RbY(TeO$_{3}$)$_{2}$ (space group No. 62); r2SCAN0; calculated minimum direct band gap: 5.32 eV
pyrophanite (manganese(II) titanate); rev-vdW-DF2; calculated minimum direct band gap: 1.34 eV
CsYHgSe3 (space group Cmcm), on the r2SCAN+rVV10 structure; G0W0@PBE; calculated minimum direct band gap: 2.58 eV [observed: band gap = 2.54 eV (orthorhombic, single crystal, (001) face, measured on (001) crystal face)]
c-zirconium(IV) nitride (space group No. 220), using the r²SCAN-relaxed structure; HSE06; calculated minimum direct band gap: 1.56 eV [observed: band gap = 1.6 eV (cubic (c-Zr3N4))]
rock-salt lithium bromide, using the r²SCAN-relaxed structure; DD-RSH-CAM with spin-orbit coupling; calculated minimum direct band gap: 7.61 eV [observed: optical gap = 7.2 eV (lowest absorption peak)]
BiCu3S3 (space group P212121), on the r2SCAN structure; B3LYP; calculated minimum direct band gap: 2.27 eV [observed: BiCu3S3 (P212121): smallest direct gap = 1.18 eV (film, 80 K, optical absorption onset)]
Sm$_{4}$GaSbS$_{9}$ (space group No. 41), using the r²SCAN-relaxed structure; PBE0 (remark: 4f levels left out); calculated minimum direct band gap: 3.81 eV [observed: band gap = 2.23 eV (orthorhombic)]
Sr3Cu2Sc2O5S2 (space group I4/mmm); r2SCANh; calculated minimum direct band gap: 3.02 eV [observed: optical gap = 3.1 eV (at an unstated temperature)]
K4Ge(P2S6)2 (space group C2/c); PBE; calculated minimum direct band gap: 2.19 eV
trirutile zinc tantalate; PBEsol; calculated minimum direct band gap: 2.87 eV [observed: ZnTa2O6 (Pbcn): band gap = 4.36 eV]
palladium thiophosphate (Pd$_{3}$P$_{2}$S$_{8}$) (space group No. 164); revTPSS; calculated minimum direct band gap: 1.72 eV
GdScS$_{3}$ (space group No. 62), using the r²SCAN-relaxed structure; HSE06; calculated minimum direct band gap: 2.90 eV [observed: band gap = 2.1 eV (optical band gap)]
zinc-blende ZnS (space group F-43m); PBE0; calculated minimum direct band gap: 3.96 eV [observed: band gap = 3.6 eV (sphalerite, at Γ)]
dimorphite (tetraarsenic trisulfide); optB88-vdW; calculated minimum direct band gap: 1.79 eV
thallium arsenic selenide (Tl$_{3}$AsSe$_{3}$) (space group No. 160), after r2SCAN+rVV10 structural relaxation; QSGW with the vertex; calculated minimum direct band gap: 1.46 eV [observed: band gap = 1.3 eV]
CsIO3 (space group R3m), on the r2SCAN structure; G0W0@r2SCAN; calculated minimum direct band gap: 5.50 eV [observed: band gap = 4.2 eV (powder)]